When triclinic PbHgMoO5 (P-1, no. 2) is calculated with r²SCAN, the atomic volume is 15 Å³/atom.
When rhombohedral CsTaO3 (R3m, no. 160) is calculated with r²SCAN, the atomic volume is 15 Å³/atom.
Experiment gives BaZnO2 (P3121) a volume of 16.84 Å³/atom (diffraction). When trigonal BaZnO2 (P3121, no. 152) is calculated with r²SCAN, the atomic volume is 17 Å³/atom.
We ran r²SCAN on trigonal Pb2ThGe2O8 (P3, no. 143) and found that its atomic volume is 16 Å³/atom.
When IrAsS (Pca21) is calculated with GGA-PBE, the atomic volume is 17 Å³/atom.
Experimentally, Ca2NH (Fd-3m) has a volume of 16.28 Å³/atom (293 K, diffraction). When Ca2NH (Fd-3m) is calculated with r²SCAN, the atomic volume is 16 Å³/atom.
We ran r²SCAN on rhombohedral Mn2Ni2Ga (R-3m, no. 166) and found that its atomic volume is 12 Å³/atom.
We ran r²SCAN+rVV10 on rhombohedral TlIrS2 (R-3m, no. 166) and found that its atomic volume is 20 Å³/atom.
We ran r²SCAN on orthorhombic LiSi4C2N3 (C2221, no. 20) and found that its atomic volume is 10 Å³/atom.
We ran r²SCAN+U+rVV10 on FeMoO4Br (P4/nmm) and found that its atomic volume is 18 Å³/atom.
We ran GGA-PBE on tetragonal LaSn (I4/mmm, no. 139) and found that its atomic volume is 30 Å³/atom.
When trigonal Si6C8N3F15 (P3, no. 143) is calculated with r²SCAN+rVV10, the atomic volume is 12 Å³/atom.
We ran GGA-PBE on tetragonal Cs3LiPb4 (P-4m2, no. 115) and found that its atomic volume is 49 Å³/atom.
When Ti2N (P42/mnm) is measured, the volume is 12.37 Å³/atom (diffraction). When ε-Ti2N (P42/mnm, no. 136) is calculated with r²SCAN, the atomic volume is 12 Å³/atom.
We ran r²SCAN on tetragonal RuGa2 (I4/mmm, no. 139) and found that its atomic volume is 14 Å³/atom.
We ran GGA-PBE on tetragonal PbPdF4 (I4/mcm, no. 140) and found that its atomic volume is 16 Å³/atom.
When MgCu4Sn-type LuMgNi4 is calculated with GGA-PBEsol, the atomic volume is 13 Å³/atom.
We ran r²SCAN on monoclinic K2Be2O3 (P21/c, no. 14) and found that its atomic volume is 16 Å³/atom.
We ran r²SCAN+U+rVV10 on orthorhombic MnCl2 (Pnnm, no. 58) and found that its atomic volume is 22 Å³/atom.
We ran r²SCAN on rhombohedral AuPH (R-3m, no. 166) and found that its atomic volume is 25 Å³/atom.
As measured, Co3TeO6 (C2/c) has a volume of 11.28 Å³/atom (292 K, diffraction). When rhombohedral Co3TeO6 (R3, no. 146) is calculated with r²SCAN+U+rVV10, the atomic volume is 11 Å³/atom.
In the lab, HgIn2Se4 (I-4) shows a volume of 28.00 Å³/atom (diffraction). When HgIn2Se4 (Fd-3m) is calculated with r²SCAN+rVV10, the atomic volume is 27 Å³/atom.
We ran r²SCAN on orthorhombic NbNiBe4 (Cmmm, no. 65) and found that its atomic volume is 10 Å³/atom.
We ran r²SCAN+rVV10 on LiRaBi (P63/mmc) and found that its atomic volume is 35 Å³/atom.
When rhombohedral K3Cr4F12 (R-3m, no. 166) is calculated with r²SCAN+U+rVV10, the atomic volume is 16 Å³/atom.
We ran GGA-PBE on tetragonal PrSiB3 (I-4m2, no. 119) and found that its atomic volume is 13 Å³/atom.
When orthorhombic TlNO2 (Amm2, no. 38) is calculated with HSE06+D3, the atomic volume is 19 Å³/atom.
When monoclinic AsS3 (C2, no. 5) is calculated with r²SCAN+rVV10, the atomic volume is 26 Å³/atom.
When monoclinic Ni2SiP3 (Pm, no. 6) is calculated with r²SCAN, the atomic volume is 14 Å³/atom.
As measured, Li4GeO4 (Cmcm) has a volume of 9.60 Å³/atom (diffraction). We ran GGA-PBEsol on Li4GeO4 (Cmcm) and found that its atomic volume is 10 Å³/atom.
Experimentally, NiSeO4 (Cmcm) has a volume of 11.58 Å³/atom (diffraction). When NiSeO4 (Cmcm) is calculated with r²SCAN+rVV10, the atomic volume is 11 Å³/atom.
We ran r²SCAN+rVV10 on hexagonal FrRa2SbBr2 (P63/mmc, no. 194) and found that its atomic volume is 47 Å³/atom.